Calculated properties

MoSi2-type OsAl2 was studied in DFT-PBE, where its lattice constant a equals 3.184 Å, its lattice constant c equals 8.335 Å, its density equals 9.599 g/cm³, its mean distance to the nearest neighbour equals 2.625 Å, its shortest distance from Os to its first shell of neighbours equals 2.625 Å and its longest distance from Os to its first shell of neighbours equals 3.184 Å. In experiments on OsAl2 (I4/mmm), a = 3.162, c = 8.302 Å.